DFT results

Fe-Co-Pt-Ni compound FeCoPtNi in #47, -1.6% biaxial strain in the (010) plane by revTPSS => net magnetic moment μ 1.41 μ_B/atom [measured: unstrained Fe0.25Co0.25Ni0.25Pt0.25 (alloy, Fm-3m): saturation moment per atom = 1.456 μB (50 K, isothermal magnetization curve)]
BaMoS3 (barium molybdenum sulfide) in #194, +1.6% biaxial strain in the (11-20) plane by LDA => net magnetic moment μ 0.25 μ_B/atom
NaFe2O3 (sodium iron oxide) in #164 by r²SCAN (remark: not the ground state) => net magnetic moment μ 1.50 μ_B/atom
VHfTaS6 (vanadium hafnium tantalum sulfide) in #156, on the lattice of VHfTaSe6 by PBE+D3(BJ) => net magnetic moment μ 0.12 μ_B/atom
perovskite KNiF3, +1.5% biaxial strain in the (001) plane by HSE06 => net magnetic moment μ 0.00 μ_B/atom
Co-Au-Ag compound CoAu2Ag in #12 by revPBE => net magnetic moment μ 0.44 μ_B/atom
Nb2CoAl in F-43m by PW91 => net magnetic moment μ 0.47 μ_B/atom
CsCrS2 (cesium chromium sulfide) in #166 by PW91+U => net magnetic moment μ 0.75 μ_B/atom
ScMn2O5 in Cmcm by PBE+U => net magnetic moment μ 0.88 μ_B/atom
GdPd3 in Pm-3m by PBE => net magnetic moment μ 1.82 μ_B/atom [measured: saturation moment per atom = 1.75 μB (cubic AuCu3 type, 1.8 K, isothermal magnetisation)]
Li4BiCr3O8 (lithium bismuth chromium oxide) in #166 by PBE+U => net magnetic moment μ 0.56 μ_B/atom
rutile MnF2, +3.6% biaxial strain in the (001) plane by PBEsol (remark: not the ground state) => net magnetic moment μ 1.67 μ_B/atom
ilmenite-type MnSnO3 in #148, +1.5% uniaxial strain along [1-100] by PBE0 => net magnetic moment μ 0.00 μ_B/atom
Co2SiO4 in I-42m by LDA => net magnetic moment μ 0.86 μ_B/atom
Fe-Ni compound Fe2Ni3 in #166, +0.75% biaxial strain in the (0001) plane by PBEsol => net magnetic moment μ 1.36 μ_B/atom [measured: unstrained Fe0.4Ni0.6 (alloy, Fm-3m): saturation moment per atom = 1.5 μB (magnetisation)]
CsCeO2 in P4/mmm, +2% uniaxial strain along [001], other dimensions held by r²SCAN => net magnetic moment μ 0.23 μ_B/atom
Sm-Nd compound SmNd in #194 by PW91 => net magnetic moment μ 5.24 μ_B/atom
Mn2AuSi (manganese gold silicide) in #123 by r²SCAN => net magnetic moment μ 0.00 μ_B/atom
La2CoTiO6 (lanthanum cobalt titanium oxide) in #123 by RPBE (remark: doubtful) => net magnetic moment μ 0.07 μ_B/atom
TiCo6Ge3Si3 in #156 by r²SCAN => net magnetic moment μ 0.26 μ_B/atom
TaTiN2 (tantalum titanium nitride) in #187 by PBE => net magnetic moment μ 0.21 μ_B/atom
Pt-Ni-Cu compound PtNiCu3 in #160, +1% biaxial strain in the (0001) plane by PBEsol => net magnetic moment μ 0.09 μ_B/atom
FeSi (iron silicide) in #198, on the lattice of RuSi by PBE => net magnetic moment μ 0.53 μ_B/atom [measured: unstrained FeSi (phase not stated): saturation moment per atom = 0.1 μB (5 K, disordered alloy, per Fe atom, magnetisation measurements)]
CdCl2-type NiCl2, +2% biaxial strain in the (0001) plane, other dimensions held by LDA => net magnetic moment μ 0.67 μ_B/atom